Calculated properties

We ran N12-SX on the (11-20) surface of CsRbY2Se4 (space group P-6m2) (4.2 Å film) and found that its theoretical Eg (direct) is 3.579 eV. We ran DFT (PBEsol) on InAlRhIrFe2Hf2 (space group I212121) and found that its cell volume per atom is 15 A^3/atom. When CdCaBaAs2(100) surface (space group Cmc21) (6.6 Å thin film) is calculated with r2SCAN+rVV10, the CBM depth below vacuum is 3.1 eV. We ran DFT (PBEsol) on CuNi4Co(101) surface (space group P4/mmm) (9.6 Å thin film) and found that its magnetization M is 0.7 μB/atom. We ran r2SCAN meta-GGA on Au_{Pd} in Ag2PdY3 (space group P4/mmm) (1/4 substitution) and found that its a is 3.583 Å, its cell length c is 10.82 Å, its mean dopant-site bond length (CN = 8) is 3.074 Å and its volume change per atom is 0.592 %. When In2Ir (space group Fm-3m) is calculated with v2-sregTM, the average DOS within approximately ±0.2 eV of the Fermi level is 0.497 states/eV per atom and the Fermi velocity averaged over the Fermi surface is 8.244 10⁵ m/s. When Sb_{Cd} (site 2 of 6) in ZnCd3S3Te (space group P1) (1/12 substitution) is calculated with r2SCAN meta-GGA, the a is 4.169 Å, the lattice parameter b is 9.391 Å, the cell length c is 11.22 Å, the mean dopant-site bond length (CN = 4) is 2.870 Å and the volume change per atom is 0.881 %. When GaInScN3 (space group C2) is calculated with HSE12s, the theoretical maximum gap around the Fermi energy is 3.233 eV and the theoretical highest occupied to lowest unoccupied eigenvalue gap is 3.233 eV. When Mo substituting for As in NaMgAsO4 (space group I-4) (1 in 5) is calculated with MVS, the cell spin magnetic moment is 1.003 μB and the max. atomic spin moment ms is 0.808 μB. We ran optB88-vdW on Zr_{Ti} (7-fold site) in Ti5Se4 (space group I4/m) (1/15 substitution) and found that its average DOS within approximately ±0.4 eV of the Fermi level is 0.791 states/eV per atom. We ran DFT (PBEsol) on Cd2Zn2S3Se (space group Pmm2) and found that its cell volume per atom is 23 A^3/atom. We ran SevenNet-0 (machine-learned potential) on Ni3GeSi2 (space group P21/m) and found that its Hill-averaged shear modulus GH is 30.51 GPa, its E_VRH is 86.30 GPa, its Poisson's ratio (Voigt–Reuss–Hill average) is 0.414, its longitudinal wave velocity of the polycrystalline aggregate is 5.512 km s⁻¹, its vt (polycrystal) is 2.107 km s⁻¹ and its θD from elastic constants is 308.4 K. When Zn_{In} in Sn2GaIn (space group P4/mmm) (1/8 substitution) is calculated with r2SCAN meta-GGA (remark: doubtful: the cells may differ in a second way, such as a distortion that only some of them made, so their differences needn't come from the stated change), the substitutional energy is 1.1 eV. When Zn3Rh4Sb(100) surface (space group I4/mmm) (8.6 Å thin film) is calculated with DFT-LDA (remark: doubtful: it includes the strain energy of another functional's geometry), the surface energy γ is 2.0 J/m². When Sr2BaO3(100) surface (space group Immm) (9.2 Å thin film) is calculated with HSE06 hybrid DFT, the CBM depth below vacuum is 1.0 eV. We ran vdW-DF-cx on Al7Ag5Sr (space group Imm2) and found that its average DOS within approximately ±0.4 eV of the Fermi level is 0.256 states/eV per atom. We ran r2SCAN meta-GGA on Ta2TiHfGe2(100) surface (space group I4mm) (5.7 Å thin film) and found that its surface energy γ is 2.4 J/m². We ran MACE-MPA-0 (machine-learned potential) on CuSe2 (space group P63/mmc) and found that its cell volume per atom is 21 A^3/atom. Experiment gives CuSe2 (Pnnm) a volume of 20.40 Å³/atom (diffraction). We ran r2SCAN0 on Ti3SrO7 (space group P21/m) and found that its optical transition energy (median) is 9.508 eV. We ran DFT (PBEsol) on In3Al2AsSb4 (space group I-4m2) and found that its bulk modulus B is 49 GPa. When neutral Hf_{Ta} (site 2 of 3) in Ta5HfC6 (space group P-3m1) (48 atoms per supercell) is calculated with r2SCAN meta-GGA, the average DOS within approximately ±0.4 eV of the Fermi level is 0.288 states/eV per atom. When Sc substituting for Nb in 2H-NbS2 (space group P63/mmc) (25% Sc) is calculated with r2SCAN meta-GGA, the average DOS within approximately ±0.4 eV of the Fermi level is 0.671 states/eV per atom. We ran HSE06 hybrid DFT on Si substituting for B (site 3 of 3) in AlB6N7 (space group C2) (1 in 24) (remark: doubtful: it includes the strain energy of another functional's geometry) and found that its substitutional energy is 4.2 eV. We ran TASK on a sheet of VTe2H (space group R3m) (2 layers) and found that its hole effective mass (harmonic mean over directions) is 0.346 m_e. We ran DFT (PBEsol) on RhLa2(11-20) surface (space group R-3m) (10.6 Å thin film) and found that its surface energy γ is 1.0 J/m². We ran HSE06 hybrid DFT on La2PbO5 (space group Pbam) and found that its Hill-averaged shear modulus GH is 63.12 GPa, its E_VRH is 165.6 GPa, its Poisson's ratio (Voigt–Reuss–Hill average) is 0.311, its longitudinal wave velocity of the polycrystalline aggregate is 5.252 km s⁻¹, its vt (polycrystal) is 2.748 km s⁻¹ and its θD from elastic constants is 379.5 K. We ran PET-OMAD-S (machine-learned potential) on Al3Au2IrHf3 (space group P-62m) and found that its Hill-averaged shear modulus GH is 62.56 GPa, its E_VRH is 164.3 GPa, its C11 is 214.3 GPa, its C12 is 92.58 GPa, its C13 is 126.0 GPa and its C33 is 204.0 GPa. We ran SCAN+rVV10 on Al2Mo(001) surface (space group Cmcm) (9.2 Å thin film) and found that its WF is 4.4 eV. When a neutral Ge-on-Sn antisite (4-fold site) in Sn3Ge2SiN8 (space group Cm) (28-atom cell, from the pure elements) is calculated with vdW-DF2 (remark: doubtful: it includes the strain energy of another functional's geometry), the formation energy E_f is -1.2 eV. When Hf3C2 (space group C2/m) is calculated with PET-OMAD-S (machine-learned potential), the cell volume per atom is 15 A^3/atom. We ran r2SCAN meta-GGA on YPt2Al3 (space group P-3m1) (remark: doubtful) and found that its average DOS within approximately ±0.4 eV of the Fermi level is 0.353 states/eV per atom. When double perovskite NiMnSc2O6(010) surface (10.7 Å thin film) is calculated with PET-OMat-S (machine-learned potential) (remark: not the ground state), the surface energy γ is 1.5 J/m².